We ran DFT-r2SCAN on In2Ni4YLa [#25] and found that its volume per atom is 18.5 Å3/atom.
When PrNiIn [P-62m] is calculated with DFT-r2SCAN, the volume per atom is 21.8 Å3/atom.
When Pb3Fe2P4O16 [#14] is calculated with r²SCAN+U, the volume per atom is 13.7 Å3/atom. Experiment gives it a volume of 13.54 Å³/atom (diffraction).
We ran DFT-r2SCAN on La3Ir2In3 [P-62m] and found that its volume per atom is 25.8 Å3/atom.
When Ti2MnBa3O8 [#164] is calculated with r²SCAN+U, the volume per atom is 15.9 Å3/atom.
We ran DFT-r2SCAN on CoPrGe [#129] and found that its volume per atom is 20.5 Å3/atom. As measured, it has a volume of 19.67 Å³/atom (diffraction).
When SrTe3 [#62] is calculated with r²SCAN+rVV10, the volume per atom is 37.2 Å3/atom.
We ran DFT-r2SCAN on Cd2Na3SbS6 [#12] and found that its volume per atom is 21.2 Å3/atom.
When Be2Co [#63] is calculated with DFT-r2SCAN, the volume per atom is 8.3 Å3/atom.
When NbSnSe2 [#166] is calculated with DFT-r2SCAN, the volume per atom is 23.9 Å3/atom.
When Y8Ge3PSe4 [#166] is calculated with DFT-r2SCAN, the volume per atom is 24.7 Å3/atom.
When C12H12Cu2O4S4 [P21/c] is calculated with r²SCAN+rVV10, the volume per atom is 11.5 Å3/atom. Experiment gives it a volume of 11.95 Å³/atom (100 K, diffraction).
We ran DFT-r2SCAN on GaRhNiZr [#119] and found that its volume per atom is 14.8 Å3/atom.
We ran DFT-r2SCAN on Cu9In4 [P-43m] and found that its volume per atom is 14.5 Å3/atom.
We ran DFT-r2SCAN on AlMgCa3 [#221] and found that its volume per atom is 31.3 Å3/atom.
When NpIn2Ca3N6 [#12] is calculated with DFT-r2SCAN, the volume per atom is 13.7 Å3/atom.
We ran DFT-r2SCAN on Ag6CuF8 [C2/m] and found that its volume per atom is 14.2 Å3/atom.
When panichiite (N2H8SnCl6) is calculated with r²SCAN+rVV10, the volume per atom is 14.9 Å3/atom. In experiments on N2H8SnCl6 (Fm-3m), the volume is 14.99 Å³/atom (diffraction).
We ran DFT-r2SCAN on GaAg2Mg2 [#36] and found that its volume per atom is 18.2 Å3/atom.
When LuCsGeSe3 [#11] is calculated with r²SCAN+rVV10, the volume per atom is 31.2 Å3/atom.
We ran r²SCAN+U on RbK2NpBr6 [P21/c] and found that its volume per atom is 38.8 Å3/atom.
We ran r²SCAN+rVV10 on C15H9NO3 [#2] and found that its volume per atom is 9.2 Å3/atom.
We ran r²SCAN+rVV10 on NH4NaS [#166] and found that its volume per atom is 12.3 Å3/atom.
We ran DFT-r2SCAN on Au13Ag3 [#38] and found that its volume per atom is 17.5 Å3/atom.
We ran DFT-r2SCAN on InZn3Ba4 [#25] and found that its volume per atom is 36.5 Å3/atom.
We ran DFT-r2SCAN on Pt3Ir2 [#166] and found that its volume per atom is 14.9 Å3/atom.
We ran DFT-r2SCAN on NpLi2NaO4 [#8] and found that its volume per atom is 11.4 Å3/atom.
When In3Pd12Mo [#123] is calculated with DFT-r2SCAN, the volume per atom is 15.7 Å3/atom.
We ran DFT-r2SCAN on A15 OsNb3 [#223] and found that its volume per atom is 17.0 Å3/atom. As measured, it has a volume of 16.79 Å³/atom (diffraction).
We ran DFT-r2SCAN on Sn2Pd4Ca [#140] and found that its volume per atom is 19.6 Å3/atom.
When PtK2Br6 [#12] is calculated with r²SCAN+rVV10, the volume per atom is 29.6 Å3/atom. In experiments on PtK2Br6 (Fm-3m), the volume is 30.80 Å³/atom (diffraction).
When VAmO4 [#70] is calculated with DFT-r2SCAN, the volume per atom is 14.2 Å3/atom.